Relaxed structures from a DFT study of Ru on Sc's site in Sc2O3 (Ia-3)

They can include metastable forms and reference structures, such as a clean host or a free molecule. Learned potentials proposed many of the starting structures, and made any amorphous part.

A periodic cell (O96RuSc63, charge +2, atomic moments summing to 2.9 μB), relaxed in r2SCAN:
160
Lattice="-9.8336 -9.8336 0 -9.8336 0 -9.8336 0 -9.8336 -9.8336" pbc="T T T"
O -11.141 -11.062 -18.849
O -13.807 -13.348 -18.387
O -16.045 -15.686 -18.271
Sc -12.644 -14.744 -17.207
Sc -11.945 -9.84 -17.178
Sc -14.76 -12.296 -16.859
Sc -9.793 -7.357 -16.837
O -13.457 -10.771 -16.152
O -16.043 -13.81 -16.141
O -10.779 -11.229 -16.081
O -8.538 -8.904 -16.143
O -15.686 -18.271 -16.044
O -13.81 -16.142 -16.043
O -18.271 -16.045 -15.686
O -13.362 -13.46 -15.694
O -11.228 -8.544 -15.738
Sc -12.296 -16.859 -14.76
Sc -14.751 -14.751 -14.751
Sc -17.207 -12.644 -14.744
Sc -12.297 -11.95 -14.749
Sc -9.828 -9.841 -14.745
Sc -7.367 -7.728 -14.733
O -13.347 -18.387 -13.807
O -16.142 -16.043 -13.81
O -11.231 -13.467 -13.813
O -8.446 -11.125 -13.815
O -13.353 -8.547 -13.819
O -10.77 -16.153 -13.457
O -15.693 -13.362 -13.46
O -13.814 -11.232 -13.467
O -8.899 -8.447 -13.468
O -10.77 -6.313 -13.466
O -13.46 -15.694 -13.363
O -8.547 -13.82 -13.352
O -11.122 -10.774 -13.374
O -6.201 -8.897 -13.354
O -18.387 -13.807 -13.347
Sc -14.744 -17.207 -12.643
Sc -9.834 -12.296 -12.641
Sc -16.858 -14.76 -12.296
Sc -11.949 -14.748 -12.297
Sc -2.83 -9.874 -12.31
Sc -12.64 -9.834 -12.296
Sc -7.727 -9.837 -12.287
Sc -11.938 -4.934 -12.299
Sc -9.84 -17.178 -11.945
Sc -14.748 -12.297 -11.949
Sc -4.933 -12.3 -11.939
Sc -9.83 -7.38 -11.94
O -8.544 -15.738 -11.228
O -13.467 -13.814 -11.231
O -16.081 -10.779 -11.229
O -6.199 -10.767 -11.221
O -11.122 -8.895 -11.23
O -8.542 -5.852 -11.221
O -11.062 -18.848 -11.14
O -10.774 -13.374 -11.122
O -8.895 -11.23 -11.123
O -18.849 -11.141 -11.062
O -13.815 -8.446 -11.124
O -3.929 -8.439 -11.122
O -5.847 -6.314 -11.12
O -10.763 -3.524 -11.128
O -11.229 -16.081 -10.779
O -16.152 -13.457 -10.77
O -6.313 -13.466 -10.77
O -13.374 -11.123 -10.775
O -3.524 -11.129 -10.763
O -8.436 -8.545 -10.772
O -11.22 -6.2 -10.768
Sc -12.31 -2.83 -9.873
Sc -7.357 -16.837 -9.793
Sc -9.84 -14.745 -9.828
Sc -12.296 -12.641 -9.833
Sc -17.178 -11.945 -9.841
Sc -7.38 -11.94 -9.831
Sc -14.745 -9.829 -9.84
Sc -9.833 -9.834 -9.833
Sc -4.922 -9.838 -9.826
Sc -12.287 -7.727 -9.836
Sc -2.489 -7.722 -9.826
Sc -7.371 -7.026 -9.833
Sc -9.826 -4.922 -9.838
Sc -4.917 -4.917 -9.833
O -8.446 -13.468 -8.899
O -11.23 -11.122 -8.895
O -16.143 -8.538 -8.903
O -6.293 -8.544 -8.892
O -13.354 -6.201 -8.897
O -3.515 -6.21 -8.897
O -8.438 -3.586 -8.888
O -0.818 -8.526 -8.605
O -8.904 -16.143 -8.538
O -13.819 -13.353 -8.547
O -15.738 -11.228 -8.544
O -5.852 -11.221 -8.542
O -10.772 -8.437 -8.544
O -8.893 -6.294 -8.544
O -8.605 -0.819 -8.526
O -11.125 -13.815 -8.446
O -8.544 -10.772 -8.437
O -13.468 -8.9 -8.446
O -3.586 -8.888 -8.438
O -6.2 -5.853 -8.436
O -11.123 -3.929 -8.439
Sc -9.836 -12.287 -7.727
Sc -14.734 -7.368 -7.728
Sc -4.919 -7.37 -7.717
Sc -9.826 -2.489 -7.722
Sc -7.728 -14.734 -7.368
Sc -16.837 -9.793 -7.357
Sc -11.94 -9.83 -7.379
Sc -7.026 -9.833 -7.371
Sc -7.717 -4.919 -7.37
Sc -2.808 -4.907 -7.37
Sc -9.833 -7.371 -7.026
Sc -4.923 -2.46 -7.024
O -13.466 -10.771 -6.313
O -8.544 -8.893 -6.293
O -1.28 -5.86 -6.32
O -11.12 -5.848 -6.314
O -6.207 -3.973 -6.304
O -8.897 -13.354 -6.201
O -10.768 -11.221 -6.199
O -5.853 -8.436 -6.199
O -3.973 -6.305 -6.207
O -8.897 -3.515 -6.21
O -11.221 -8.542 -5.852
O -8.435 -6.2 -5.853
O -3.525 -3.624 -5.857
O -6.319 -1.28 -5.86
O -6.314 -11.12 -5.848
Sc -12.3 -11.939 -4.934
Sc -9.838 -9.827 -4.922
Sc -4.917 -9.834 -4.917
Sc -7.369 -7.718 -4.918
Sc -2.46 -7.024 -4.923
Sc -9.833 -4.917 -4.917
Sc -4.916 -4.916 -4.916
Sc 0 -4.917 -4.917
Sc -7.371 -2.808 -4.907
Sc -4.917 0 -4.917
O -6.305 -6.207 -3.973
O -1.396 -3.622 -3.981
O -8.439 -11.123 -3.929
O -8.888 -8.438 -3.586
O -5.857 -3.525 -3.624
O -3.981 -1.396 -3.622
O -11.128 -10.763 -3.524
O -6.21 -8.896 -3.514
O -3.624 -5.858 -3.525
Sc -9.874 -12.31 -2.83
Sc -4.907 -7.371 -2.808
Sc -7.722 -9.827 -2.489
Sc -7.023 -4.923 -2.46
O -3.622 -3.981 -1.395
O -5.86 -6.319 -1.28
O -8.526 -8.605 -0.818
Sc -4.917 -4.917 0
Ru 0 0 0

A periodic cell (O96RuSc63, charge +5), relaxed in r2SCAN:
160
Lattice="-9.8336 -9.8336 0 -9.8336 0 -9.8336 0 -9.8336 -9.8336" pbc="T T T"
O -11.133 -11.021 -18.933
O -13.809 -13.348 -18.391
O -16.05 -15.686 -18.267
Sc -12.644 -14.745 -17.203
Sc -11.979 -9.842 -17.142
Sc -14.771 -12.302 -16.864
Sc -9.78 -7.337 -16.811
O -13.457 -10.768 -16.151
O -8.541 -8.917 -16.164
O -16.046 -13.811 -16.142
O -10.784 -11.226 -16.112
O -15.685 -18.267 -16.049
O -13.812 -16.143 -16.045
O -11.23 -8.543 -15.765
O -18.267 -16.049 -15.685
O -13.367 -13.459 -15.698
Sc -12.302 -16.865 -14.77
Sc -14.749 -14.748 -14.749
Sc -17.204 -12.643 -14.744
Sc -12.306 -11.962 -14.739
Sc -9.828 -9.846 -14.734
Sc -7.356 -7.726 -14.719
O -13.348 -18.391 -13.808
O -16.144 -16.045 -13.811
O -11.235 -13.471 -13.813
O -8.449 -11.124 -13.818
O -13.352 -8.546 -13.822
O -10.768 -16.151 -13.457
O -15.697 -13.367 -13.458
O -13.814 -11.235 -13.47
O -8.899 -8.447 -13.482
O -10.771 -6.314 -13.471
O -13.46 -15.697 -13.367
O -8.546 -13.821 -13.352
O -11.122 -10.779 -13.386
O -6.196 -8.896 -13.353
O -18.392 -13.808 -13.347
Sc -14.744 -17.203 -12.644
Sc -9.829 -12.298 -12.636
Sc -16.866 -14.77 -12.303
Sc -11.961 -14.739 -12.306
Sc -2.857 -9.886 -12.328
Sc -12.635 -9.83 -12.298
Sc -7.722 -9.838 -12.287
Sc -11.942 -4.947 -12.311
Sc -9.838 -17.141 -11.978
Sc -14.738 -12.306 -11.961
Sc -4.947 -12.311 -11.941
Sc -9.828 -7.381 -11.945
O -8.542 -15.762 -11.231
O -13.47 -13.814 -11.234
O -16.114 -10.784 -11.226
O -6.187 -10.767 -11.22
O -11.121 -8.889 -11.234
O -8.542 -5.85 -11.218
O -11.019 -18.938 -11.132
O -10.778 -13.385 -11.122
O -8.89 -11.234 -11.121
O -13.817 -8.449 -11.125
O -3.903 -8.434 -11.123
O -5.844 -6.314 -11.12
O -10.75 -3.505 -11.124
O -18.939 -11.131 -11.018
O -11.224 -16.113 -10.783
O -16.151 -13.458 -10.765
O -6.313 -13.469 -10.771
O -13.386 -11.122 -10.779
O -3.507 -11.124 -10.751
O -8.433 -8.547 -10.778
O -11.22 -6.188 -10.77
Sc -12.33 -2.856 -9.885
Sc -7.337 -16.81 -9.782
Sc -9.845 -14.733 -9.828
Sc -12.297 -12.635 -9.83
Sc -17.143 -11.979 -9.841
Sc -7.381 -11.944 -9.828
Sc -14.734 -9.828 -9.847
Sc -9.833 -9.833 -9.834
Sc -4.933 -9.839 -9.82
Sc -12.286 -7.722 -9.839
Sc -2.524 -7.688 -9.827
Sc -7.369 -7.032 -9.837
Sc -9.822 -4.933 -9.839
Sc -4.917 -4.917 -9.834
O -8.447 -13.479 -8.897
O -11.234 -11.12 -8.889
O -16.159 -8.542 -8.916
O -6.281 -8.545 -8.888
O -13.354 -6.197 -8.896
O -3.516 -6.209 -8.902
O -8.443 -3.552 -8.883
O -0.727 -8.536 -8.649
O -8.917 -16.161 -8.543
O -13.823 -13.352 -8.547
O -15.764 -11.232 -8.544
O -5.85 -11.218 -8.542
O -10.777 -8.432 -8.546
O -8.889 -6.281 -8.545
O -8.648 -0.727 -8.535
O -11.125 -13.816 -8.449
O -8.546 -10.777 -8.433
O -13.479 -8.899 -8.447
O -3.552 -8.882 -8.442
O -6.197 -5.853 -8.433
O -11.125 -3.904 -8.436
Sc -9.839 -12.286 -7.722
Sc -14.72 -7.356 -7.726
Sc -4.928 -7.36 -7.706
Sc -9.829 -2.526 -7.688
Sc -7.725 -14.719 -7.356
Sc -11.944 -9.829 -7.38
Sc -7.032 -9.836 -7.369
Sc -7.706 -4.927 -7.361
Sc -2.801 -4.896 -7.364
Sc -16.809 -9.78 -7.339
Sc -9.838 -7.369 -7.031
Sc -4.923 -2.463 -7.023
O -13.47 -10.771 -6.313
O -8.545 -8.888 -6.281
O -1.275 -5.858 -6.32
O -11.12 -5.845 -6.315
O -6.207 -3.969 -6.3
O -8.896 -13.353 -6.196
O -10.768 -11.219 -6.186
O -5.853 -8.432 -6.197
O -3.969 -6.299 -6.209
O -8.899 -3.516 -6.21
O -8.432 -6.196 -5.854
O -3.523 -3.621 -5.856
O -6.318 -1.276 -5.859
O -6.314 -11.12 -5.845
O -11.218 -8.543 -5.849
Sc -12.31 -11.94 -4.948
Sc -9.839 -9.82 -4.933
Sc -4.917 -9.833 -4.917
Sc -7.36 -7.705 -4.928
Sc -2.463 -7.023 -4.923
Sc -9.833 -4.917 -4.917
Sc -4.918 -4.918 -4.918
Sc 0 -4.916 -4.917
Sc -7.365 -2.802 -4.897
Sc -4.916 0 -4.917
O -6.3 -6.207 -3.969
O -1.4 -3.617 -3.982
O -8.436 -11.123 -3.902
O -8.883 -8.44 -3.554
O -5.855 -3.524 -3.622
O -3.982 -1.399 -3.618
O -11.125 -10.75 -3.503
O -6.209 -8.899 -3.516
O -3.621 -5.855 -3.525
Sc -9.887 -12.329 -2.856
Sc -4.896 -7.364 -2.803
Sc -7.688 -9.825 -2.525
Sc -7.023 -4.921 -2.464
O -3.617 -3.981 -1.399
O -5.857 -6.318 -1.276
O -8.534 -8.646 -0.733
Sc -4.917 -4.916 0
Ru 0.001 0.001 0.001

A periodic cell (O96RuSc63, charge +4, atomic moments summing to 1.1 μB), relaxed in r2SCAN with forces of up to 0.14 eV/Å left:
160
Lattice="-9.8336 -9.8336 0 -9.8336 0 -9.8336 0 -9.8336 -9.8336" pbc="T T T"
O -11.142 -11.038 -18.892
O -13.807 -13.348 -18.39
O -16.041 -15.686 -18.27
Sc -12.641 -14.741 -17.206
Sc -11.955 -9.83 -17.167
Sc -14.761 -12.296 -16.862
Sc -9.788 -7.355 -16.835
O -13.457 -10.769 -16.152
O -16.041 -13.811 -16.141
O -10.78 -11.225 -16.097
O -8.538 -8.905 -16.144
O -15.685 -18.27 -16.046
O -13.807 -16.143 -16.043
O -18.27 -16.045 -15.685
O -13.361 -13.461 -15.696
O -11.23 -8.543 -15.74
Sc -12.298 -16.863 -14.761
Sc -14.75 -14.749 -14.748
Sc -17.206 -12.642 -14.745
Sc -12.299 -11.953 -14.75
Sc -9.828 -9.837 -14.746
Sc -7.367 -7.724 -14.731
O -13.345 -18.389 -13.807
O -16.141 -16.045 -13.807
O -11.234 -13.47 -13.813
O -8.445 -11.124 -13.813
O -13.352 -8.547 -13.817
O -10.767 -16.155 -13.455
O -15.695 -13.363 -13.461
O -13.812 -11.234 -13.469
O -8.899 -8.446 -13.469
O -10.772 -6.315 -13.466
O -13.459 -15.695 -13.362
O -8.549 -13.818 -13.352
O -11.12 -10.778 -13.379
O -6.198 -8.898 -13.351
O -18.39 -13.807 -13.346
Sc -14.741 -17.206 -12.639
Sc -9.835 -12.296 -12.637
Sc -16.863 -14.763 -12.299
Sc -11.953 -14.748 -12.299
Sc -2.834 -9.881 -12.316
Sc -12.637 -9.834 -12.299
Sc -7.724 -9.834 -12.289
Sc -11.942 -4.935 -12.305
Sc -9.844 -17.173 -11.952
Sc -14.744 -12.302 -11.956
Sc -4.937 -12.304 -11.943
Sc -9.831 -7.38 -11.943
O -8.546 -15.753 -11.233
O -13.468 -13.816 -11.232
O -16.083 -10.784 -11.232
O -6.194 -10.766 -11.221
O -11.12 -8.895 -11.232
O -8.545 -5.853 -11.221
O -11.051 -18.891 -11.123
O -10.775 -13.377 -11.121
O -8.892 -11.233 -11.121
O -18.862 -11.139 -11.055
O -13.815 -8.448 -11.124
O -3.915 -8.439 -11.123
O -5.848 -6.317 -11.118
O -10.764 -3.526 -11.13
O -11.228 -16.092 -10.784
O -16.153 -13.459 -10.771
O -6.318 -13.466 -10.772
O -13.374 -11.124 -10.777
O -3.519 -11.127 -10.759
O -8.435 -8.547 -10.772
O -11.224 -6.198 -10.768
Sc -12.315 -2.84 -9.882
Sc -7.353 -16.827 -9.786
Sc -9.84 -14.747 -9.825
Sc -12.296 -12.639 -9.833
Sc -17.172 -11.957 -9.848
Sc -7.38 -11.941 -9.827
Sc -14.745 -9.833 -9.845
Sc -9.834 -9.834 -9.834
Sc -4.923 -9.834 -9.823
Sc -12.288 -7.726 -9.841
Sc -2.495 -7.71 -9.82
Sc -7.372 -7.029 -9.835
Sc -9.827 -4.921 -9.842
Sc -4.917 -4.917 -9.834
O -8.444 -13.469 -8.899
O -11.233 -11.12 -8.895
O -16.149 -8.54 -8.908
O -6.294 -8.543 -8.89
O -13.35 -6.201 -8.895
O -3.515 -6.209 -8.896
O -8.44 -3.575 -8.884
O -0.807 -8.528 -8.612
O -8.903 -16.141 -8.537
O -13.82 -13.35 -8.549
O -15.753 -11.229 -8.544
O -5.852 -11.219 -8.543
O -10.776 -8.434 -8.546
O -8.893 -6.291 -8.547
O -8.617 -0.776 -8.545
O -11.123 -13.815 -8.446
O -8.548 -10.773 -8.435
O -13.473 -8.901 -8.446
O -3.584 -8.884 -8.436
O -6.2 -5.851 -8.435
O -11.122 -3.914 -8.435
Sc -9.837 -12.287 -7.724
Sc -14.732 -7.363 -7.724
Sc -4.924 -7.365 -7.711
Sc -9.824 -2.494 -7.715
Sc -7.726 -14.732 -7.363
Sc -16.834 -9.786 -7.351
Sc -11.944 -9.833 -7.378
Sc -7.031 -9.833 -7.368
Sc -7.715 -4.919 -7.369
Sc -2.805 -4.905 -7.368
Sc -9.833 -7.371 -7.03
Sc -4.927 -2.461 -7.029
O -13.47 -10.77 -6.316
O -8.548 -8.889 -6.288
O -1.278 -5.86 -6.321
O -11.119 -5.849 -6.316
O -6.209 -3.972 -6.306
O -8.895 -13.352 -6.201
O -10.769 -11.221 -6.198
O -5.856 -8.433 -6.199
O -3.973 -6.304 -6.207
O -8.901 -3.513 -6.212
O -6.315 -11.12 -5.85
O -11.223 -8.543 -5.854
O -8.434 -6.197 -5.854
O -3.527 -3.623 -5.86
O -6.322 -1.278 -5.86
Sc -12.301 -11.943 -4.936
Sc -9.839 -9.83 -4.921
Sc -4.917 -9.834 -4.917
Sc -7.368 -7.714 -4.918
Sc -2.462 -7.025 -4.923
Sc -9.834 -4.917 -4.917
Sc -4.918 -4.918 -4.919
Sc 0 -4.917 -4.917
Sc -7.37 -2.804 -4.907
Sc -4.917 0 -4.917
O -6.307 -6.207 -3.971
O -1.397 -3.623 -3.982
O -8.437 -11.124 -3.928
O -8.888 -8.443 -3.57
O -5.861 -3.525 -3.624
O -3.983 -1.397 -3.622
O -11.129 -10.762 -3.523
O -6.21 -8.898 -3.515
O -3.627 -5.856 -3.526
Sc -9.88 -12.312 -2.832
Sc -4.907 -7.371 -2.805
Sc -7.713 -9.837 -2.501
Sc -7.027 -4.926 -2.461
O -3.626 -3.981 -1.397
O -5.861 -6.319 -1.277
O -8.526 -8.629 -0.776
Sc -4.917 -4.917 0
Ru 0 0 0

A periodic cell (O96RuSc63, charge -5), relaxed in r2SCAN:
160
Lattice="-9.8336 -9.8336 0 -9.8336 0 -9.8336 0 -9.8336 -9.8336" pbc="T T T"
O -11.472 -11.142 -18.445
O -16.003 -15.668 -18.269
O -13.88 -13.391 -18.342
Sc -12.629 -14.686 -17.27
Sc -11.964 -9.76 -17.181
Sc -14.721 -12.283 -16.865
Sc -9.842 -7.376 -16.848
O -16.031 -13.808 -16.131
O -13.475 -10.749 -16.089
O -8.518 -8.869 -16.119
O -15.649 -18.241 -16.002
O -13.798 -16.107 -16.042
O -10.747 -11.207 -15.958
O -18.25 -16.017 -15.68
O -13.335 -13.438 -15.679
O -11.183 -8.521 -15.566
Sc -9.812 -9.83 -14.753
Sc -12.285 -16.854 -14.746
Sc -14.737 -14.73 -14.743
Sc -17.248 -12.656 -14.741
Sc -12.278 -11.917 -14.749
Sc -14.79 -9.854 -14.724
Sc -7.354 -7.703 -14.746
O -13.355 -18.355 -13.829
O -16.119 -16.023 -13.8
O -11.224 -13.459 -13.802
O -8.426 -11.13 -13.8
O -13.379 -8.555 -13.811
O -10.762 -16.146 -13.457
O -8.868 -8.431 -13.451
O -10.776 -6.324 -13.465
O -13.446 -15.674 -13.351
O -18.344 -13.887 -13.431
O -8.546 -13.812 -13.363
O -15.679 -13.331 -13.444
O -13.808 -11.23 -13.439
O -11.112 -10.77 -13.322
O -6.2 -8.893 -13.344
Sc -14.715 -17.227 -12.636
Sc -9.833 -12.302 -12.648
Sc -11.909 -14.775 -12.282
Sc -16.867 -14.704 -12.283
Sc -12.652 -9.84 -12.294
Sc -7.724 -9.836 -12.297
Sc -11.945 -4.941 -12.304
Sc -2.706 -9.943 -12.209
Sc -9.783 -17.314 -11.905
Sc -14.762 -12.275 -11.902
Sc -4.916 -12.299 -11.945
Sc -9.829 -7.379 -11.946
O -18.353 -11.743 -11.278
O -10.689 -3.749 -11.256
O -11.207 -18.584 -11.239
O -8.539 -15.641 -11.215
O -13.437 -13.818 -11.224
O -6.247 -10.78 -11.233
O -15.974 -10.746 -11.194
O -11.115 -8.917 -11.24
O -8.523 -5.897 -11.246
O -10.752 -13.354 -11.118
O -8.903 -11.237 -11.126
O -4.026 -8.466 -11.117
O -13.8 -8.433 -11.131
O -5.845 -6.313 -11.122
O -6.307 -13.461 -10.781
O -13.33 -11.12 -10.762
O -3.653 -11.141 -10.759
O -8.439 -8.56 -10.773
O -11.225 -6.271 -10.782
O -11.224 -16.011 -10.749
O -16.083 -13.477 -10.736
Sc -12.005 -2.588 -10.055
Sc -7.357 -16.865 -9.854
Sc -9.828 -4.916 -9.861
Sc -9.824 -14.784 -9.832
Sc -12.292 -12.66 -9.842
Sc -7.37 -11.948 -9.84
Sc -14.765 -9.821 -9.831
Sc -9.831 -9.842 -9.848
Sc -4.927 -9.835 -9.843
Sc -12.29 -7.737 -9.845
Sc -2.444 -7.743 -9.804
Sc -7.371 -7.022 -9.843
Sc -14.69 -4.872 -9.838
Sc -4.912 -4.928 -9.839
Sc -17.215 -11.969 -9.728
O -8.427 -13.469 -8.908
O -11.225 -11.128 -8.939
O -16.118 -8.524 -8.863
O -6.353 -8.548 -8.892
O -13.333 -6.205 -8.908
O -3.552 -6.208 -8.889
O -8.423 -3.711 -8.89
O -10.762 -8.454 -8.571
O -8.893 -6.353 -8.558
O -8.869 -16.144 -8.535
O -13.804 -13.366 -8.547
O -15.569 -11.184 -8.509
O -5.883 -11.234 -8.543
O -8.549 -10.781 -8.457
O -11.12 -3.992 -8.533
O -11.127 -13.822 -8.443
O -13.446 -8.872 -8.436
O -3.714 -8.905 -8.421
O -1.141 -8.229 -8.38
O -6.218 -5.859 -8.44
O -8.377 -1.117 -8.184
Sc -9.832 -12.307 -7.759
Sc -9.878 -2.366 -7.793
Sc -4.944 -7.387 -7.73
Sc -14.737 -7.35 -7.718
Sc -7.704 -14.759 -7.38
Sc -16.83 -9.838 -7.352
Sc -11.941 -9.837 -7.402
Sc -7.029 -9.843 -7.374
Sc -7.763 -4.92 -7.38
Sc -2.817 -4.949 -7.385
Sc -9.843 -7.365 -7.039
Sc -4.919 -2.458 -7.016
O -8.553 -8.881 -6.371
O -10.776 -11.241 -6.302
O -13.462 -10.769 -6.331
O -11.119 -5.831 -6.326
O -1.304 -5.842 -6.294
O -6.228 -3.987 -6.326
O -8.904 -13.364 -6.242
O -5.866 -8.455 -6.208
O -3.994 -6.334 -6.21
O -8.926 -3.54 -6.208
O -6.319 -11.13 -5.863
O -11.252 -8.519 -5.924
O -8.454 -6.218 -5.854
O -3.56 -3.662 -5.886
O -6.277 -1.295 -5.811
Sc -12.304 -11.946 -4.975
Sc -9.849 -9.83 -4.957
Sc -7.399 -2.816 -4.953
Sc -9.835 -14.727 -4.906
Sc -14.711 -9.826 -4.883
Sc -7.405 -7.761 -4.903
Sc -2.466 -7.023 -4.907
Sc -9.84 -4.923 -4.924
Sc -4.937 -4.933 -4.923
O -8.501 -11.133 -4.11
O -6.34 -6.22 -3.988
O -1.455 -3.64 -4.038
O -11.263 -10.669 -3.812
O -8.939 -8.422 -3.71
O -5.875 -3.546 -3.648
O -4.006 -1.433 -3.641
O -6.241 -8.919 -3.536
O -3.665 -5.886 -3.538
Sc -9.967 -12.163 -2.8
Sc -4.967 -7.41 -2.816
Sc -7.023 -4.924 -2.455
Sc -7.844 -9.954 -2.395
O -3.603 -3.958 -1.435
O -5.827 -6.288 -1.304
O -8.231 -8.448 -1.08
Ru -0.329 -0.69 -0.944

A periodic cell (O96RuSc63, charge -4, atomic moments summing to 1 μB), relaxed in r2SCAN:
160
Lattice="-9.8336 -9.8336 0 -9.8336 0 -9.8336 0 -9.8336 -9.8336" pbc="T T T"
O -11.302 -11.165 -18.573
O -13.804 -13.336 -18.388
O -16.006 -15.65 -18.259
Sc -11.921 -9.797 -17.258
Sc -12.631 -14.711 -17.243
Sc -14.734 -12.283 -16.873
Sc -9.862 -7.37 -16.88
O -16.038 -13.804 -16.135
O -13.464 -10.758 -16.137
O -8.543 -8.872 -16.147
O -15.676 -18.249 -16.02
O -13.805 -16.12 -16.038
O -10.754 -11.219 -15.995
O -18.272 -16.016 -15.682
O -13.35 -13.448 -15.691
O -11.212 -8.537 -15.631
Sc -12.288 -11.919 -14.766
Sc -9.832 -9.823 -14.77
Sc -7.378 -7.709 -14.763
Sc -14.742 -19.662 -14.74
Sc -12.292 -16.861 -14.732
Sc -14.747 -14.737 -14.745
Sc -17.253 -12.644 -14.729
O -13.389 -18.363 -13.846
O -16.137 -16.03 -13.815
O -11.232 -13.451 -13.816
O -8.443 -11.125 -13.818
O -13.375 -8.551 -13.817
O -10.764 -16.123 -13.46
O -15.69 -13.34 -13.453
O -13.812 -11.231 -13.46
O -8.896 -8.43 -13.467
O -10.784 -6.317 -13.469
O -18.367 -13.86 -13.397
O -8.552 -13.807 -13.363
O -6.224 -8.898 -13.363
O -13.458 -15.682 -13.347
O -11.124 -10.761 -13.349
Sc -9.845 -12.294 -12.659
Sc -14.741 -17.236 -12.648
Sc -11.921 -14.762 -12.284
Sc -16.874 -14.724 -12.296
Sc -12.656 -9.836 -12.303
Sc -7.744 -9.835 -12.309
Sc -11.952 -4.929 -12.304
Sc -2.778 -9.951 -12.24
Sc -9.842 -7.375 -11.951
Sc -9.761 -17.258 -11.937
Sc -14.762 -12.278 -11.924
Sc -4.944 -12.3 -11.95
O -11.289 -18.472 -11.439
O -8.535 -15.606 -11.208
O -13.453 -13.813 -11.23
O -15.991 -10.769 -11.201
O -6.264 -10.78 -11.246
O -11.128 -8.908 -11.242
O -8.543 -5.884 -11.243
O -10.756 -3.669 -11.171
O -10.77 -13.336 -11.124
O -18.481 -11.599 -11.135
O -8.921 -11.228 -11.135
O -4.069 -8.477 -11.123
O -13.809 -8.43 -11.134
O -5.863 -6.317 -11.13
O -16.105 -13.483 -10.756
O -6.319 -13.457 -10.776
O -13.341 -11.116 -10.776
O -8.451 -8.554 -10.784
O -11.235 -6.252 -10.786
O -11.227 -15.979 -10.743
O -3.671 -11.16 -10.739
Sc -12.159 -2.687 -9.951
Sc -4.918 -4.935 -9.851
Sc -7.36 -16.839 -9.847
Sc -9.833 -14.762 -9.832
Sc -12.304 -12.652 -9.844
Sc -7.393 -11.942 -9.846
Sc -14.767 -9.814 -9.839
Sc -9.845 -9.835 -9.849
Sc -4.954 -9.836 -9.849
Sc -12.3 -7.729 -9.845
Sc -2.459 -7.722 -9.85
Sc -7.383 -7.028 -9.846
Sc -9.837 -4.923 -9.847
Sc -17.171 -11.984 -9.737
O -8.437 -13.455 -8.896
O -11.237 -11.121 -8.934
O -6.36 -8.552 -8.892
O -16.128 -8.52 -8.872
O -13.345 -6.197 -8.902
O -3.553 -6.216 -8.907
O -8.428 -3.712 -8.888
O -13.822 -13.372 -8.554
O -10.774 -8.445 -8.568
O -8.898 -6.354 -8.555
O -8.877 -16.128 -8.538
O -15.578 -11.182 -8.518
O -5.899 -11.244 -8.545
O -8.564 -10.771 -8.462
O -3.695 -8.924 -8.45
O -1.13 -8.245 -8.452
O -11.114 -4.006 -8.487
O -11.138 -13.807 -8.441
O -13.456 -8.873 -8.441
O -6.216 -5.867 -8.447
O -8.399 -1.132 -8.251
Sc -9.844 -12.296 -7.751
Sc -14.749 -7.356 -7.72
Sc -4.932 -7.402 -7.745
Sc -9.836 -2.42 -7.74
Sc -7.722 -14.747 -7.371
Sc -16.86 -9.841 -7.38
Sc -11.947 -9.833 -7.396
Sc -7.04 -9.847 -7.377
Sc -7.748 -4.939 -7.379
Sc -2.822 -4.946 -7.394
Sc -9.846 -7.374 -7.032
Sc -4.922 -2.461 -7.021
O -8.556 -8.893 -6.362
O -10.782 -11.233 -6.288
O -13.47 -10.773 -6.334
O -11.125 -5.842 -6.317
O -1.309 -5.838 -6.301
O -6.224 -3.989 -6.327
O -8.909 -13.352 -6.225
O -5.861 -8.458 -6.221
O -3.997 -6.334 -6.221
O -8.911 -3.546 -6.201
O -6.321 -11.128 -5.859
O -11.252 -8.527 -5.906
O -8.452 -6.219 -5.858
O -3.555 -3.662 -5.888
O -6.301 -1.297 -5.839
Sc -12.311 -11.948 -4.973
Sc -9.841 -14.722 -4.901
Sc -9.853 -9.828 -4.937
Sc -4.942 -9.846 -4.914
Sc -7.392 -7.76 -4.915
Sc -2.467 -7.028 -4.924
Sc -9.842 -4.925 -4.92
Sc -4.935 -4.936 -4.928
Sc -7.395 -2.814 -4.945
O -8.508 -11.135 -4.045
O -6.336 -6.22 -3.989
O -1.448 -3.627 -4
O -11.263 -10.695 -3.783
O -8.922 -8.405 -3.72
O -5.879 -3.546 -3.651
O -4.029 -1.438 -3.651
O -6.228 -8.921 -3.543
O -3.657 -5.878 -3.544
Sc -9.983 -12.146 -2.755
Sc -4.963 -7.403 -2.818
Sc -7.024 -4.919 -2.459
Sc -7.831 -9.914 -2.382
O -3.633 -3.973 -1.436
O -5.822 -6.276 -1.3
O -8.211 -8.403 -1.096
Ru -10.225 -10.274 -1.018
Sc -4.88 -4.877 -0.002
